formula  space group  system  method  remark  result  experiment
zinc-blende CdTe  F-43m  -  SCAN  -  bulk modulus B0 40 GPa  bulk modulus = 42.1 GPa
zinc-blende BeSe  F-43m  -  HSE06 hybrid DFT  -  length of lattice vector a 5.154 Å  a = 5.14 Å (cF8)
Ba2YCu3O7  Pmmm  -  rev-vdW-DF2  -  elastic stiffness c33 163 GPa; elastic stiffness c44 53.2 GPa; elastic stiffness c66 86.9 GPa  -
monoclinic LuCd4O10B3  Cm  r2SCAN-optimized structure  HSE06 hybrid DFT  -  computed smallest direct band-gap energy Eg,dir 3.87 eV  -
V2CAs MAX phase  -  -  LAK  -  site-resolved spin magnetic moment of V 0.00 μ_B  -
La2Zr2O7  Fd-3m  -  HSE06 hybrid DFT  -  computed smallest direct band-gap energy Eg,dir 5.65 eV  -
half-Heusler HfNiSn  F-43m  -  HSE06+D3  -  bulk modulus B0 152 GPa  -
monoclinic GdK3F6  P21/c  -  PBE+D3  without LO-TO splitting  highest phonon wavenumber at q = 0 (without LO–TO splitting) 446 cm⁻¹  -
ilmenite NiTiO3  R-3  -  B3LYP  -  E_f -2.61 eV/atom  formation enthalpy = -1202.4 kJ/mol, or -2.4924 eV/atom (298 K)
rock-salt CaO  Fm-3m  -  r2SCAN+D4  -  length of lattice vector a 4.784 Å  a = 4.811 Å (cubic)
orthorhombic bismuth zinc oxyborate  Pba2  -  optB86b-vdW  -  atomic volume 12.2 Å3/atom  volume = 12.13 Å³/atom (293 K, diffraction)
Nd4InSbS9  P43212  on the r2SCAN structure  an optimally tuned hybrid  4f levels left out  computed Eg 3.45 eV  Nd4InSbS9 (tetragonal): band gap = 2.12 eV
L12 Pt3Lu  Pm-3m  -  r2SCAN meta-GGA  -  energy required to separate the solid into free neutral atoms 6.46 eV/atom  -
aluminum arsenide  -  -  B3LYP  -  ε(0) 10.2  static permittivity = 10.06 (zincblende)
WCl4  C2/m  -  RPBE  -  atomic volume 34.2 Å3/atom  -
hexagonal GaTi2  P63/mmc  -  vdW-DF3-opt2  -  E_f -0.41 eV/atom  formation enthalpy = -117 kJ/mol (powder, 298 K, direct synthesis calorimetry)
chalcopyrite zinc tin phosphide  -  -  B3LYP  -  highest Γ-point phonon frequency including LO-TO splitting 351 cm⁻¹  -
hexagonal tetraphosphorus decaoxide  -  -  DFT-LDA  -  atomic volume 13.4 Å3/atom  volume = 14.48 Å³/atom (diffraction)
ScRh3  Pm-3m  -  DFT (PBE)  -  E_f -0.60 eV/atom  formation enthalpy = -207 kJ/mol (give or take 0.015, by direct synthesis calorimetry)
orthorhombic sodium ditungstate  Cmce  -  PBE+D3  D3 may have made this false  ε(0) 9.2  static permittivity = 8.1 (ceramic, microwave frequency)
monoclinic EuK2GeSe5  P21/c  -  DFT (PBE)  it relaxed far from the starting structure  length of lattice vector a 11.948 Å; b 10.107 Å; lattice parameter c 8.943 Å; angle between the a and c axes 89.82 deg  -
scheelite-type PWO  I41/a  -  vdW-DF-cx  -  E_f -1.97 eV/atom  formation enthalpy = -1121 kJ/mol (tetragonal)
ThCr2Si2-type Pd2BaAs2  I4/mmm  -  MS2  -  longitudinal sound speed cl 3.87 km/s; S-wave velocity VS 2.16 km/s; characteristic Debye temperature Θ 258 K  Pd2BaAs2 (ThCr2Si2-type tetragonal, I4/mmm): Debye temperature = 144 K (single crystal, calorimetric, specific heat)
chalcopyrite copper aluminium diselenide  I-42d  -  revPBE  -  atomic volume 22.8 Å3/atom  volume = 21.54 Å³/atom (diffraction)
KEuSiS4  P21  -  B3LYP  -  site-resolved spin magnetic moment of Eu 6.24 μ_B  -
B1 rubidium chloride  -  -  r2SCAN0  -  high-frequency relative permittivity 2.19  electronic permittivity = 2.19
orthorhombic aluminium oxychloride  Pmmn  -  r2SCAN+rVV10  -  E_f -2.69 eV/atom  formation enthalpy = -2.746 eV/atom (powder, 298 K, solution calorimetry)
tetragonal Ru2CeSi2  I4/mmm  -  RPBE  -  site-resolved spin magnetic moment of Ce 0.51 μ_B  -
orthorhombic nickel niobate  Pbcn  -  MS2  -  E_f -2.40 eV/atom  -
chalcopyrite zinc silicon phosphide  -  -  vdW-DF2  -  atomic volume 20.5 Å3/atom  -
tetragonal Cu4O3  I41/amd  r2SCAN-optimized structure  CAM-B3LYP  -  computed smallest direct band-gap energy Eg,dir 5.70 eV  Cu4O3 (tetragonal paramelaconite, I41/amd): smallest direct gap = 1.65 eV (film, UV-vis transmittance and reflectance)
monoclinic gallium(II) telluride  -  -  BLYP  it relaxed far from the starting structure  high-frequency relative permittivity 4.93  electronic permittivity = 6.2